Simulation summary

hcp magnesium [P6_3/mmc, #194]
functional: PET-MAD-S 1.6 (machine-learned potential)
V/N: 22.8 Å³ per atom
experiment: volume 23.79 Å³/atom (diffraction)

KLaSn2O6 [I-42m, #121], -0.75% (001) biaxial strain
functional: MACE-MPA-0 (machine-learned potential)
V/N: 13.5 Å³ per atom

GeSc2Se2Te2 [Imm2, #44], -3% (001) biaxial strain
functional: LDA
V/N: 23.2 Å³ per atom

Mg2GeSiN4 [P21]
functional: LDA
V/N: 11.0 Å³ per atom

face-centered cubic hafnium
functional: GGA-PBEsol
V/N: 21.5 Å³ per atom
experiment: Hf (P63/mmc): volume 22.35 Å³/atom (diffraction)

YGaAl2O6 [R32, #155]
functional: GGA-PBEsol
V/N: 9.7 Å³ per atom

arsenic trioxide [Fdd2, #43]
functional: PET-MAD-S 1.6 (machine-learned potential)
remark: doubtful: it relaxed to a cell whose proportions differ from the given one's by over 8%
V/N: 19.0 Å³ per atom
experiment: As2O3 (P21/c): volume 15.30 Å³/atom (diffraction)

HfO2 [P42/nmc], +1.5% uniaxial strain along [001]
functional: LDA
V/N: 10.7 Å³ per atom
experiment: unstrained HfO2 (P21/c): volume 11.53 Å³/atom (diffraction)

CoCuSi2 [Pmc2_1, #26], +2.25% (001) biaxial strain
functional: PET-OMAD-S (machine-learned potential)
V/N: 12.5 Å³ per atom

CSi5 [P3m1, #156]
functional: GGA-PBEsol
V/N: 16.6 Å³ per atom

β-brass (CuZn) [Pm-3m], -3.6% biaxial strain in the (110) plane
functional: GGA-PBEsol
V/N: 11.8 Å³ per atom
experiment: unstrained CuZn (Pm-3m): volume 12.77 Å³/atom (diffraction)

NaAg2NbTe4 [I-42m]
functional: GGA-PBE
V/N: 35.4 Å³ per atom